According to r2SCAN, Li3CaGa2 in Cmcm has a volume of 19.6 Å³/atom. At the r2SCAN level, TcSi in No. 198 shows a volume of 13.3 Å³/atom. At the r2SCAN+U level, Fe23O25 in P-1 shows a volume of 10.3 Å³/atom. According to r2SCAN, Pr5Sn3 in I4/mcm has a volume of 31.9 Å³/atom. At the HSE06+D3 level, PdSe2O5 in C2/c shows a volume of 14.3 Å³/atom. Measurements on PdSe2O5 (C2/c) find a volume of 14.49 Å³/atom (193 K, diffraction). According to r2SCAN, Sn₂O₃ in No. 148 has a volume of 17.7 Å³/atom. According to r2SCAN+rVV10, monoclinic GaTe has a volume of 30.4 Å³/atom. As measured, it has a volume of 29.94 Å³/atom (diffraction). At the HSE06 level, AgYBaTe₃ in No. 63 shows a volume of 32.6 Å³/atom. Experimentally, it has a volume of 31.42 Å³/atom (diffraction). At the r2SCANh level, Mg₃SeS₂ in No. 15 shows a volume of 18.5 Å³/atom. According to r2SCAN, Hg₂La in No. 191 has a volume of 26.5 Å³/atom. In experiments on it, the volume is 25.83 Å³/atom (diffraction). At the r2SCAN level, Pr3Pt4 in R-3 shows a volume of 22.8 Å³/atom. According to HSE06, CuGeAsS in No. 29 has a volume of 20.4 Å³/atom.